Crystal  Space group  Case  Functional  Remark  Result  expt.
Ta2Nb2AsN3  Pmm2  (001) biaxial strain, ε = -0.8%  r²SCAN  -  cell parameter a 2.960 Å; cell parameter along the b axis 3.008 Å; cell length c 11.03 Å; mass per unit volume 11.24 g/cm³; average nearest-neighbor distance ⟨dNN⟩ 2.289 Å; min. N–1NN distance 2.253 Å  -
Li2CdSnS4  I-42m  (001) biaxial strain, ε = -3%  r²SCAN  -  cell parameter a 5.493 Å; cell length c 11.76 Å; mass per unit volume 3.494 g/cm³; average nearest-neighbor distance ⟨dNN⟩ 2.418 Å; min. Li–1NN distance 2.411 Å; maximum distance from Li to its first-shell neighbors 2.411 Å  -
4H-Ge  -  -  HSE06  -  cell parameter a 4.012 Å; cell length c 13.16 Å; mass per unit volume 5.258 g/cm³; average nearest-neighbor distance ⟨dNN⟩ 2.457 Å; min. Ge–1NN distance 2.456 Å; maximum distance from Ge to its first-shell neighbors 2.478 Å  a = 3.99, c = 13.107 Å (4-layer polytype, powder X-ray diffraction refinement); Ge (diamond cubic, Fd-3m): density = 5.35 g/cm³ (given as specific gravity)
BeZnCd4S6  Cm  -  r²SCAN  -  cell parameter a 6.895 Å; cell parameter along the b axis 11.93 Å; cell length c 6.449 Å; mass per unit volume 4.484 g/cm³; average nearest-neighbor distance ⟨dNN⟩ 2.316 Å; cell angle beta (conventional cell) 90.03 degrees  -
orthorhombic CuGeO3  -  -  r2SCAN+rVV10  not the ground state; doubtful: two programs disagree under rVV10  cell parameter a 8.185 Å; cell parameter along the b axis 2.939 Å; cell length c 4.843 Å  a = 4.796, b = 8.466, c = 2.94 Å (orthorhombic, paramagnetic undimerized, 295 K, Pbmm setting, X-ray and neutron powder diffraction, on the paper's own axes)
Ba6HfO8  Fm-3m  at 4 GPa  r²SCAN  -  cell parameter a 10.60 Å; mass per unit volume 6.301 g/cm³; average nearest-neighbor distance ⟨dNN⟩ 2.407 Å; min. Ba–1NN distance 2.650 Å; maximum distance from Ba to its first-shell neighbors 2.701 Å; volume strain εV -4.377 %  -
Sb2S2Se  R-3m  at 1.5 GPa  r2SCAN+D3(BJ)  -  cell parameter a 3.907 Å; cell length c 27.52 Å; mass per unit volume 5.294 g/cm³; average nearest-neighbor distance ⟨dNN⟩ 2.717 Å; min. Se–1NN distance 2.956 Å; maximum distance from Se to its first-shell neighbors 2.956 Å  -
LiRhF4  Cmmm  -  HSE06  -  cell parameter a 6.456 Å; cell parameter along the b axis 7.044 Å; cell length c 3.040 Å; mass per unit volume 4.465 g/cm³; average nearest-neighbor distance ⟨dNN⟩ 1.970 Å; min. F–1NN distance 1.954 Å  -
AlBN2  Pm  10 GPa  r2SCAN+rVV10  -  cell parameter a 2.764 Å; cell parameter along the b axis 2.764 Å; cell length c 4.071 Å; mass per unit volume 3.513 g/cm³; average nearest-neighbor distance ⟨dNN⟩ 1.674 Å; min. Al–1NN distance 1.815 Å  -
In3AlAs2Sb2  Pmm2  +3% uniaxial strain parallel to [010]  r²SCAN  -  cell parameter a 4.393 Å; cell parameter along the b axis 4.550 Å; cell length c 12.24 Å; mass per unit volume 5.191 g/cm³; average nearest-neighbor distance ⟨dNN⟩ 2.674 Å; min. Sb–1NN distance 2.695 Å  -
InGa4AlP6  P3m1  -  r²SCAN  -  cell parameter a 3.908 Å; cell length c 19.21 Å; mass per unit volume 3.963 g/cm³; average nearest-neighbor distance ⟨dNN⟩ 2.373 Å  -
TiV2Ir  F-43m  -  r²SCAN  -  cell parameter a 6.058 Å; mass per unit volume 10.22 g/cm³; average nearest-neighbor distance ⟨dNN⟩ 2.623 Å  -